Crystal & Space group & Case & Theory & Cell volume per atom [Å³ per atom] & lab value \\
\hline
tetragonal In$_2$S$_3$ & - & (001) biaxial strain, ε = -1.5% & DFT (LDA) & 22.8 & unstrained In2S3 (I41/amd): volume 23.49 Å³/atom (293 K, diffraction) \\
Ba$_2$CaWS$_6$ & I4/m & - & vdW-DF2 & 27.0 & - \\
Ac$_2$ZnSn & Fm-3m & (001) biaxial strain, ε = -1% & DFT-r2SCAN & 32.2 & - \\
Ga2PAs & Pmn21 & +0.8% uniaxial strain along [010] & PET-MAD-S 1.6 (machine-learned potential) & 21.6 & - \\
WMoO$_6$ & Fm-3m & - & PET-MAD-S 1.6 (machine-learned potential) & 13.6 & - \\
Pt$_2$Ge & P6$_3$/mmc & - & DFT-PBEsol & 15.2 & - \\
VN & P6$_3$mc & (0001) biaxial strain, ε = +1% & optB88-vdW & 10.8 & unstrained VN (Fm-3m): volume 8.77 Å³/atom (diffraction) \\
Na2Pt & P63/mmc & +1.5% biaxial strain in the (10-10) plane & DFT (LDA) & 19.6 & - \\
Mg$_3$Zn$_4$O$_7$ & R3m & - & rigid-ion Morse (force field) & 11.8 & - \\
B1 CaS & - & - & DFT-PBEsol & 22.3 & volume 23.03 Å³/atom (diffraction) \\
NaLaTi$_2$O$_6$ & P4/mmm & - & DFT-r2SCAN & 11.7 & - \\
NaSnP & P63mc & +2% biaxial strain in the (10-10) plane & DFT-PBE & 27.0 & - \\
TiCd & P4/nmm & - & DFT-r2SCAN & 18.8 & volume 18.88 Å³/atom (diffraction) \\
rocksalt KF & - & - & DFT-PBEsol & 18.6 & volume 19.11 Å³/atom (diffraction) \\
Pb$_2$ZrTiO$_6$ & Amm2 & - & MACE-MPA-0 (machine-learned potential) & 14.4 & - \\
Hf$_3$ZrN$_2$ & Immm & - & DFT-PBE & 15.7 & - \\